crystal  space group  case  method  remark  result  expt.
ordered MoSe1.5Te0.5  -  2D sheet  PBEsol  -  mean electron effective mass 0.62 m_e  -
CdI2-type PtSe2  -  -  vdW-DF-cx  without LO-TO splitting  highest zone-center phonon frequency 221 cm-1  -
TiSSe  P63mc  -  r2SCAN  doubtful: it includes the strain energy of another functional's geometry  formation energy -1.23 eV/atom  -
Tl2Na3Ag3Se4  Cm  -  HSE06@PBE  -  calculated band gap 1.66 eV  -
VAsBr  Cmmm  -  HSE03  doubtful: differences from other cells or methods may come from unequal k-meshes, smearings or other settings  largest spin moment on one atom 2.167 μB  -
MnBaSb2  I4/mmm  under 4 GPa pressure  HSEsol  -  largest spin moment on one atom 4.168 μB  MnBaSb2 (I4/mmm): ordered moment 3.95 μB (for Mn, at 4 K, by neutron diffraction, on a single crystal)
WCrN2  P-3m1  -  WC  doubtful: it includes the strain energy of another functional's geometry  energy relative to the P63/mmc order 42.23 meV/atom  -
NiCo5Ge3Si3  Imm2  -  PBEsol  -  lattice constant a 3.989 Å; lattice constant b 12.03 Å; lattice constant c 5.635 Å; density 8.048 g/cm³; mean distance to the nearest neighbour 2.426 Å  -
Al4AsPSb2  Pm  -  PBE+D3  -  lowest optical phonon at the zone centre (negative if imaginary) 60.51 cm⁻¹  -
LiMnO2  Fddd  -0.75% biaxial strain in the (001) plane  PBEsol  -  longest distance from O to its first shell of neighbours 2.333 Å; strain normal to the (001) plane 1.024 %  -
AlBi2ScO6  R3  -  PBEsol  -  density 7.493 g/cm³; mean distance to the nearest neighbour 2.032 Å; lattice constant a 5.581 Å; lattice constant c 14.44 Å; mean distance from the Bi site to its 6 nearest neighbours 2.396 Å  -
BeSeO4  I-4  on the lattice of BeSO4  PBEsol  -  bulk modulus 42 GPa  -
NbWP2Br2  P-6m2  +1.6% isotropic strain within the (0001) plane  LDA  -  density of states within about 0.2 eV of the Fermi level 0.668 states/eV per atom; energy relative to the unstrained cell 4.997 meV/atom; mean in-plane stress, positive in tension 2.574 GPa  -
HfBr2  -  sheet  HSE06  -  calculated smallest direct gap 1.475 eV  -
Bi2VSbO8  I-4  on the lattice of Bi2VAsO8  PBEsol  -  mean electron effective mass 2.23 m_e  -
GaAlN2  P3m1  -  revTPSS  -  calculated band gap 2.64 eV  -
PbSiBi2  R3m  cell parameters taken from PbSiSb2  rev-vdW-DF2  -  density of states within about 0.2 eV of the Fermi level 0.516 states/eV per atom; mean Fermi velocity 5.939 10⁵ m/s  -
β-Ge3N4  P63/m  -  r2SCAN+D3(BJ)  -  volume 12.3 Å³/atom  -
CuK2As  Cmcm  under 3 GPa pressure  PBEsol  -  mean electron effective mass 0.34 m_e  -
ZnMg5O6  C2/m  under +4.5% shear between [001] and [010]  PBE  -  mean electron effective mass 0.33 m_e  -
NiPtRu2  P2/m  -  optB88-vdW  -  density of states within about 0.2 eV of the Fermi level 1.557 states/eV per atom; mean Fermi velocity 3.019 10⁵ m/s  -
MgGeO2  P3m1  -  PBE  -  mean electron effective mass 0.67 m_e  -
WVO4  Cmmm  -0.5% uniaxial strain along [010]  PBE  -  volume 10.8 Å³/atom  -
Pt2Si  P63/mmc  at 16 GPa  PET-OMAD-S (machine-learned potential)  -  volume 13.5 Å³/atom  Pt2Si (I4/mmm) at ambient pressure: volume 15.49 Å³/atom (diffraction)